DFT results

Crystal	Symmetry	Case	experimental value	Functional	Remark	Result
HgGeO3	R32	ε_biax = -3% in the (0001) plane	-	WC	doubtful	near-Fermi-level density of states (DOS, window half-width ≈ 0.2 eV) 0.038 states/eV per atom
TiMoRu2	P4/mmm	-	-	r2SCAN	-	near-Fermi-level density of states (DOS, window half-width ≈ 0.2 eV) 0.683 states/eV per atom; ⟨v_F⟩ 4.721 10⁵ m/s
L12 NbIr3	-	-	-	PBE	-	near-Fermi-level density of states (DOS, window half-width ≈ 0.2 eV) 0.401 states/eV per atom; ⟨v_F⟩ 5.962 10⁵ m/s; modulus of rigidity (Hill average) 203.8 GPa; VRH-averaged elastic modulus E 503.6 GPa; C11 521.6 GPa; C12 214.6 GPa
LiAg3	I4/mmm	ε_biax = +1.5% in the (001) plane	-	PBE	-	near-Fermi-level density of states (DOS, window half-width ≈ 0.2 eV) 0.290 states/eV per atom; ⟨v_F⟩ 10.83 10⁵ m/s; strain energy E_s 0.340 meV per atom; average in-plane normal stress (+ tensile, − compressive) 0.737 GPa
ZrTaC2	R-3m	-1.2% uniaxial strain along [0001]	-	rev-vdW-DF2	-	near-Fermi-level density of states (DOS, window half-width ≈ 0.2 eV) 0.276 states/eV per atom; ⟨v_F⟩ 7.360 10⁵ m/s; strain energy E_s 2.425 meV per atom; longitudinal stress in uniaxial tension (+) or compression (−) -5.421 GPa
InGaSbAs3	P3m1	on the lattice of InGaAlAs3	-	r²SCAN+D3(BJ)	-	near-Fermi-level density of states (DOS, window half-width ≈ 0.2 eV) 0.436 states/eV per atom
Co5Cu	P-6m2	ε_biax = +3% in the (0001) plane, all other strains zero	-	LDA	-	near-Fermi-level density of states (DOS, window half-width ≈ 0.2 eV) 0.886 states/eV per atom; spin polarisation of the electronic states near the Fermi level -60.30 %; largest local magnetic moment (spin contribution) 1.616 Bohr magnetons
HfZrN	Cmmm	-	-	PBE	-	near-Fermi-level density of states (DOS, window half-width ≈ 0.2 eV) 0.462 states/eV per atom
gallium antimonide	P6/mmm	-	-	PBEsol	-	near-Fermi-level density of states (DOS, window half-width ≈ 0.2 eV) 0.461 states/eV per atom; ⟨v_F⟩ 11.61 10⁵ m/s
TiGe	P63/mmc	-	-	PBE	-	near-Fermi-level density of states (DOS, window half-width ≈ 0.2 eV) 0.293 states/eV per atom; ⟨v_F⟩ 3.001 10⁵ m/s
TaNb3N4	P-6m2	+0.75% uniaxial strain along [0001]	-	PW91	doubtful	near-Fermi-level density of states (DOS, window half-width ≈ 0.2 eV) 0.086 states/eV per atom
ordered NiGe0.5Si0.5	Pmc21	uniaxially strained by -1.5% along [010]	-	LDA (VWN)	-	near-Fermi-level density of states (DOS, window half-width ≈ 0.2 eV) 0.260 states/eV per atom
Sr2MnO4	I4/mmm	-	-	PBEsol	doubtful	near-Fermi-level density of states (DOS, window half-width ≈ 0.2 eV) 0.087 states/eV per atom; spin polarisation of the electronic states near the Fermi level 98.48 %
Fe4GaAlB4	Cmmm	-	-	PBEsol	-	near-Fermi-level density of states (DOS, window half-width ≈ 0.2 eV) 0.486 states/eV per atom; spin polarisation of the electronic states near the Fermi level -10.58 %; largest local magnetic moment (spin contribution) 1.248 Bohr magnetons
anti-CdI2-type dititanium oxide	P-3m1	ε_biax = -4.5% in the (0001) plane, all other strains zero	-	GFN1-xTB (tight binding)	-	near-Fermi-level density of states (DOS, window half-width ≈ 0.2 eV) 1.768 states/eV per atom; ⟨v_F⟩ 0.853 10⁵ m/s; strain energy E_s 67.34 meV per atom; average in-plane normal stress (+ tensile, − compressive) -21.52 GPa
MoReS3Se	-	isolated sheet, uniaxial strain ε_xx = +1.5%, x ∥ shortest lattice vector	-	r2SCAN	-	near-Fermi-level density of states (DOS, window half-width ≈ 0.2 eV) 0.496 states/eV per atom
CoAlCu2	P4mm	-	-	vdW-DF-C09	-	near-Fermi-level density of states (DOS, window half-width ≈ 0.2 eV) 0.528 states/eV per atom; ⟨v_F⟩ 3.490 10⁵ m/s; spin polarisation of the electronic states near the Fermi level 7.56 %; largest local magnetic moment (spin contribution) 0.171 Bohr magnetons
In2AlAsSb2	P3m1	ε_biax = -0.8% in the (0001) plane	-	PBE	doubtful	near-Fermi-level density of states (DOS, window half-width ≈ 0.2 eV) 0.051 states/eV per atom
Cu2In3	C2/m	at 7.5 GPa	-	PBEsol+D3(BJ)	-	near-Fermi-level density of states (DOS, window half-width ≈ 0.2 eV) 0.330 states/eV per atom
GaAl2NAs2	P3m1	-	-	PW91	-	near-Fermi-level density of states (DOS, window half-width ≈ 0.2 eV) 0.074 states/eV per atom
scandium monotelluride	P63/mmc	uniaxially strained by +1% along [0001]	-	AM05	doubtful: the average over energy may be far from the value at the Fermi level itself, and can even change the other way	near-Fermi-level density of states (DOS, window half-width ≈ 0.2 eV) 0.578 states/eV per atom
LiNbO3-type InFeO3	R3c	-1% biaxial strain in the (11-20) plane	-	PBEsol	not the ground state	near-Fermi-level density of states (DOS, window half-width ≈ 0.2 eV) 0.710 states/eV per atom; spin polarisation of the electronic states near the Fermi level -65.47 %; largest local magnetic moment (spin contribution) 2.640 Bohr magnetons
AuCuSb2	P-3m1	-	-	PBE	-	near-Fermi-level density of states (DOS, window half-width ≈ 0.2 eV) 0.438 states/eV per atom; ⟨v_F⟩ 7.973 10⁵ m/s
fluorite-type lanthanum dihydride	-	-	LaH2 (Fm-3m): plasma energy 3.88 eV (film, ellipsometry)	WC	-	near-Fermi-level density of states (DOS, window half-width ≈ 0.2 eV) 0.318 states/eV per atom; ⟨v_F⟩ 5.083 10⁵ m/s; intraband plasma frequency ω_p (isotropic average) 3.955 eV; directionally averaged resistivity–mean free path product 16.68 10⁻¹⁶ Ω m²